Computed values

Calculations on CaBaGe (Pnma) with r2SCAN yield a unit cell dimension a of 8.601 Å, a unit cell dimension b of 5.093 Å, a unit cell dimension c of 9.132 Å, a crystal density of 4.152 g/cm³, a mean nearest-neighbor separation of 3.199 Å and a min. internuclear distance of 3.102 Å.

Calculations on TaNbW2 (Fm-3m) with r2SCAN yield a unit cell dimension a of 6.454 Å.

With r2SCAN, we obtain for Zn at the Si position in 2H-silicon carbide (P6₃mc) (1 in 18) a unit cell dimension a of 3.080 Å, a unit cell dimension c of 5.091 Å, an average distance from the dopant site to its 4 nearest neighbors of 2.044 Å and a volume change per atom of 1.255 %.

With r2SCAN, we obtain for Ge at the P position (next to 4 Ga) in Ga₃InP₄ (Amm2) (1 in 16) a unit cell dimension a of 3.945 Å, a unit cell dimension b of 7.847 Å, a unit cell dimension c of 11.24 Å, an average distance from the dopant site to its 4 nearest neighbors of 2.459 Å and a volume change per atom of 0.737 %.

Calculations on Fe at the Ni position in trinickel silicide (P6₃/mmc) (1 in 18) with r2SCAN yield a unit cell dimension a of 4.946 Å, a unit cell dimension c of 3.980 Å, an average distance from the dopant site to its 12 nearest neighbors of 2.475 Å and a volume change per atom of 0.975 %.

With r2SCAN, we obtain for As substituting for Se in HfSeH2 (R3m) (1 in 16) a unit cell dimension a of 3.470 Å, a unit cell dimension c of 13.75 Å, an average distance from the dopant site to its 14 nearest neighbors of 2.873 Å and a volume change per atom of -0.130 %.

With r2SCAN, we obtain for Cu substituting for Ge (next to 4 Ge, 1 Nb, 5 Si and 4 Ti) in Ti3NbGe5Si3 (P2) (1 in 15) a unit cell dimension a of 4.933 Å, a unit cell dimension b of 8.479 Å, a unit cell dimension c of 5.002 Å, an average distance from the dopant site to its 14 nearest neighbors of 2.845 Å and a volume change per atom of -0.225 %.

Calculations on Ga₃InAs₃Sb (P3m1) with r2SCAN yield a unit cell dimension a of 4.160 Å and a unit cell dimension c of 13.74 Å.

With r2SCAN, we obtain for Ga at the In position in bismuth indate (R3c) (1 in 8) a unit cell dimension a of 5.824 Å, a unit cell dimension c of 14.54 Å, an average distance from the dopant site to its 6 nearest neighbors of 2.050 Å and a volume change per atom of -1.784 %.

With r2SCAN, we obtain for Si at the As position (site 1 of 4) in GaIn₅As₄Sb₂ (P3m1) (1 in 12) a unit cell dimension a of 4.362 Å, a unit cell dimension c of 21.57 Å, an average distance from the dopant site to its 4 nearest neighbors of 2.578 Å and a volume change per atom of -0.404 %.

With r²SCAN+D3(BJ), we obtain for Hf₃S₄Se₂ (P31m) a unit cell dimension a of 6.355 Å and a unit cell dimension c of 6.014 Å.

Calculations on NiNaAsO₄ (R3̄) with r2SCAN yield a unit cell dimension a of 4.942 Å and a unit cell dimension c of 26.40 Å. When it is measured, a = 4.955, c = 26.47 Å.

Calculations on lithium niobate-type zinc metagermanate with r2SCAN yield a unit cell dimension a of 5.026 Å, a unit cell dimension c of 13.07 Å, a crystal density of 6.483 g/cm³, a mean nearest-neighbor separation of 1.897 Å and an average distance from Zn to its 3 nearest neighbors of 1.977 Å.

Calculations on Cu at the Pt position (site 1 of 2) in Pt₃Rh (P4/mmm) (under +2.4% of biaxial strain in the (001) plane, 1 in 24) with PBEsol yield a unit cell dimension a of 3.977 Å, a unit cell dimension c of 3.748 Å, an average distance from the dopant site to its 12 nearest neighbors of 2.728 Å and a volume change per atom of -0.524 %.

With r2SCAN, we obtain for Hf₆C (P3̄1m) a unit cell dimension a of 5.597 Å and a unit cell dimension c of 5.201 Å.

Calculations on RuLiO₃ (C2/m) with r2SCAN yield a unit cell dimension a of 4.936 Å, a unit cell dimension b of 8.517 Å, a unit cell dimension c of 4.966 Å, a crystal density of 5.124 g/cm³, a mean nearest-neighbor separation of 1.954 Å and a β angle of the conventional unit cell of 104.4 °.

Calculations on UNI (P4/nmm) with rVV10 yield a unit cell dimension a of 3.947 Å, a unit cell dimension c of 9.427 Å, a crystal density of 8.570 g/cm³, a mean nearest-neighbor separation of 2.669 Å and an average interlayer distance d of 9.427 Å. Experiment gives it a = 3.99, c = 9.206 Å (PbFCl type).

With r2SCAN, we obtain for Fe₄Sc₃Ge₂Si₂ (Immm) (remark: not the ground state) a unit cell dimension a of 3.926 Å, a unit cell dimension b of 6.678 Å and a unit cell dimension c of 12.82 Å.

Calculations on In at the Zn position (site 2 of 2) in ZnBeTe₂ (Cm) (1 in 8) with r2SCAN yield a unit cell dimension a of 13.85 Å, a unit cell dimension b of 4.170 Å, a unit cell dimension c of 7.336 Å, an average distance from the dopant site to its 4 nearest neighbors of 2.903 Å and a volume change per atom of 2.438 %.

With r2SCAN, we obtain for Zn substituting for Ag in Ag4SSe (P4mm) (1 in 16) a unit cell dimension a of 5.795 Å, a unit cell dimension c of 4.122 Å, an average distance from the dopant site to its 6 nearest neighbors of 2.682 Å and a volume change per atom of -2.012 %.

With r2SCAN, we obtain for Sn at the Pb position in K₂H₆PbO₆ (R3̄) (1 in 4) a unit cell dimension a of 6.622 Å, an average distance from the dopant site to its 6 nearest neighbors of 2.074 Å and a volume change per atom of -1.099 %.

With r²SCAN+D3(BJ), we obtain for Ta at the Hf position (site 3 of 4) in Hf₄SSe₃Te₄ (Pm) (1 in 8) a unit cell dimension a of 6.590 Å, a unit cell dimension b of 3.811 Å, a unit cell dimension c of 13.12 Å, an average distance from the dopant site to its 6 nearest neighbors of 2.679 Å and a volume change per atom of -2.063 %.

Calculations on Ge at the As position in BiTl₂AsTe₄ (P2/m) (1 in 4) with r2SCAN yield a unit cell dimension a of 7.655 Å, a unit cell dimension b of 4.425 Å, a unit cell dimension c of 8.241 Å, an average distance from the dopant site to its 6 nearest neighbors of 3.042 Å and a volume change per atom of -0.870 %.

Calculations on USAs (P4/nmm) with PBEsol yield a unit cell dimension a of 3.800 Å and a unit cell dimension c of 7.932 Å. Experimentally, USAs (P4/nmm) has a = 3.877, c = 8.162 Å (X-ray powder diffraction).

With r2SCAN, we obtain for S substituting for N (site 1 of 2) in IrN2 (P21/c) (1 in 32) a unit cell dimension a of 4.867 Å, a unit cell dimension b of 4.922 Å, a unit cell dimension c of 4.911 Å, a mean dopant–nearest-neighbour distance of 1.627 Å and a volume change per atom of 2.033 %.

With r2SCAN, we obtain for ZnCuBa₂ (R3m) a unit cell dimension a of 4.529 Å, a unit cell dimension c of 25.53 Å, a crystal density of 4.433 g/cm³, a mean nearest-neighbor separation of 2.993 Å and a min. internuclear distance of 2.615 Å.

Calculations on Nb at the Cu position in chalcopyrite copper gallium diselenide (I4̄2d) (1 in 10) with r2SCAN yield a unit cell dimension a of 5.638 Å, a unit cell dimension c of 11.20 Å, an average distance from the dopant site to its 4 nearest neighbors of 2.495 Å and a volume change per atom of 2.039 %.

Calculations on Al at the Ni position in L10 PtNi (1 in 16) with r2SCAN yield a unit cell dimension a of 2.718 Å, a unit cell dimension c of 3.567 Å, an average distance from the dopant site to its 12 nearest neighbors of 2.663 Å and a volume change per atom of 0.432 %.

Calculations on Sn substituting for Cu in LaCuO3 (R-3c) (1 in 8) with r2SCAN yield a unit cell dimension a of 5.538 Å, a unit cell dimension c of 13.31 Å, an average distance from the dopant site to its 6 nearest neighbors of 2.029 Å and a volume change per atom of 2.901 %.

With r2SCAN, we obtain for K₅H₃F₂ (C2/m) a unit cell dimension a of 12.86 Å, a unit cell dimension b of 3.883 Å, a unit cell dimension c of 9.512 Å, a crystal density of 1.900 g/cm³, a mean nearest-neighbor separation of 2.709 Å and a β angle of the conventional unit cell of 119.5 °.

With r2SCAN, we obtain for N at the O position (site 1 of 3) in Fe₄Sr₄O₁₁ (Cmmm) (1 in 22) (remark: not the ground state) a unit cell dimension a of 7.649 Å, a unit cell dimension b of 10.95 Å, a unit cell dimension c of 5.459 Å, an average distance from the dopant site to its 2 nearest neighbors of 1.815 Å and a volume change per atom of -0.200 %.

With r2SCAN, we obtain for Fe at the Cu position in stannite ZnCu₂SiTe₄ (I4̄2m) (1 in 8) a unit cell dimension a of 5.989 Å, a unit cell dimension c of 11.92 Å, an average distance from the dopant site to its 4 nearest neighbors of 2.582 Å and a volume change per atom of 0.502 %.